TaFeO4 (P2/c) by DFT-PBE → mean atomic volume 12.7 Å^3/atom
SiCl2 (Pnma) by r2SCAN+rVV10 → mean atomic volume 27.2 Å^3/atom; vs experiment: SiCl2 (C2/c): volume = 30.35 Å³/atom (293 K, diffraction)
zeta-Ta4C3 (R-3m) by DFT-PBE → mean atomic volume 12.4 Å^3/atom
NiCaGe2 (Cmcm) by DFT-r2SCAN → mean atomic volume 18.2 Å^3/atom
body-centered cubic Tc by DFT-r2SCAN → mean atomic volume 14.4 Å^3/atom; vs experiment: Tc (P63/mmc): volume = 14.30 Å³/atom (diffraction)
LuLiS2 (R-3m) by DFT-PBE → mean atomic volume 19.6 Å^3/atom
Hf7O8N4 (P-1) by DFT-PBE → mean atomic volume 12.3 Å^3/atom
Sc3Hg2K3O8 (P-1) by DFT-r2SCAN → mean atomic volume 15.1 Å^3/atom
LuYI3Cl3 (C2) by r2SCAN+rVV10 → mean atomic volume 47.8 Å^3/atom
IrEu2H6Cl (R-3m) by DFT-PBE → mean atomic volume 14.3 Å^3/atom
TcCuSr2O5 (Pmmm) by DFT-r2SCAN → mean atomic volume 13.2 Å^3/atom
EuSiO3 (Pm-3m) by DFT-PBE → mean atomic volume 10.3 Å^3/atom
S3O4F6 (P1) by r2SCAN+D4 → mean atomic volume 14.8 Å^3/atom
TlRaLaCuO5 (P21) by DFT-r2SCAN → mean atomic volume 15.5 Å^3/atom
RbNa2Zn3As3 (P4/nmm) by DFT-r2SCAN → mean atomic volume 22.2 Å^3/atom
ZrMg2 (P-3m1) by DFT-r2SCAN → mean atomic volume 22.4 Å^3/atom
chalcopyrite BeSiP2 by r2SCAN+rVV10 → mean atomic volume 16.6 Å^3/atom
Pd3Ag3O8 (R-3m) by DFT-r2SCAN → mean atomic volume 13.7 Å^3/atom
In2Eu (Cmmm) by DFT-PBE → mean atomic volume 28.1 Å^3/atom; vs experiment: In2Eu (P63/mmc): volume = 28.11 Å³/atom (diffraction)
Y8P3I8 (P2/m) by r2SCAN+rVV10 → mean atomic volume 31.8 Å^3/atom
CrMn3O8 (P2/m) by r2SCAN+U → mean atomic volume 10.0 Å^3/atom
CrBS3 (R-3) by DFT-PBE → mean atomic volume 19.8 Å^3/atom
PrPd7B (P4/nmm) by r2SCAN+rVV10 → mean atomic volume 15.5 Å^3/atom
Pd2FeTe2 (Ibam) by DFT-r2SCAN → mean atomic volume 22.0 Å^3/atom